Q: What does DFT-r2SCAN give for an oxygen atom occupying a fluorine lattice site (OF) in RbScHgF6 in P312 (5.56% O-doped) (remark: doubtful)?
A: The computed widest band gap in the vicinity of the Fermi level is 1.934 eV.

Q: What does DFT-PBEsol give for a tungsten atom occupying a vanadium lattice site (W(V)) in A15 V3Pt in Pm-3n (1-in-24 replacement)?
A: The density of states N(E) averaged over approximately EF ± 0.4 eV is 1.228 states/eV per atom.

Task: estimate the r2SCAN+rVV10 result for a (001)-oriented surface of CrB-type MnB (film thickness 13.2 Å).
Answer: vacuum work function 4.61 eV

Task: estimate the OFR2 result for Sr2Ta2O7 in C2/m.
Answer: computed band gap Eg 4.53 eV
Experimentally, Sr2Ta2O7 (Cmcm) has a band gap of 4.6 eV.